First-principles data

crystal  symmetry  system  functional  remark  result  observed
BaSnN2C2S2Cl2  Pm  -  SevenNet-l3i5 (machine-learned potential)  without LO-TO splitting  highest Γ-point phonon frequency 2066 cm-1  -
B2 ScAg  Pm-3m  -  PBEsol  -  bulk modulus K 92 GPa  -
GaAlNP  Pmm2  -  PBE  -  cell length a 3.510 Å; b 3.576 Å; c lattice constant 4.950 Å; density ρ 3.787 g/cm³; mean nearest-neighbour distance 2.085 Å  -
ordered Hf0.5Zr0.5GeO4  I-4  ε_biax = +0.75% in the (100) plane  PBEsol  -  c lattice constant 10.59 Å; density ρ 7.199 g/cm³; mean nearest-neighbour distance 1.841 Å; smallest first-neighbour distance of oxygen 1.782 Å; longest O–X distance (X = first-shell neighbor) 1.785 Å; strain along the (100) plane normal -0.587 %  -
Ti2V2Si3Pd  Pmmm  same cell size and shape as Ti2V2Si3Ge  PBE  -  density of electronic states g(E) within roughly 0.2 eV on either side of the Fermi level 0.691 states/eV per atom  -
WMo2S4Se2  P3m1  +2.25% uniaxial strain along [1-100], other dimensions held  rev-vdW-DF2  -  hole eff. mass (directional harmonic avg.) 0.881 m0; ΔE vs. the undeformed cell 5.747 meV atom⁻¹; uniaxial stress (tension positive) 4.470 GPa  -
hexagonal diamond Si  -  [0001] axis strained uniaxially by +0.8%  GW (G₀W₀@LDA)  -  calculated direct band gap 1.685 eV  unstrained Si (phase not stated): smallest direct gap = 3.4 eV (4.2 K, at the Γ point)
Au2AgIn  Pmm2  +2.4% [001]/[100] shear strain  PBE  -  density of electronic states g(E) within roughly 0.2 eV on either side of the Fermi level 0.262 states/eV per atom; average Fermi velocity 11.48 10⁵ m/s  -
ScAlO3  R3c  -  RPBE  -  hole eff. mass (directional harmonic avg.) 1.129 m0  -
TaNb2C3  C2/c  -  PBE  -  density of electronic states g(E) within roughly 0.4 eV on either side of the Fermi level 0.358 states/eV per atom; energy relative to the Immm ordering 0.619 meV atom⁻¹  -
T1-phase NaNbO3  -  ε_biax = -1.5% in the (001) plane  PBEsol  -  V/N 11.5 Å³ per atom  unstrained NaNbO3 (Pbcm): volume = 11.88 Å³/atom (diffraction)
AgPb4O4Cl  -  free-standing 2D crystal, biaxial strain ε_∥ = -0.5%  PBE  -  mean nearest-neighbour distance 2.310 Å; height difference Δz between the highest and lowest atoms 5.914 Å; smallest first-neighbour distance of chlorine 2.483 Å; longest Cl–X distance (X = first-shell neighbor) 2.483 Å  -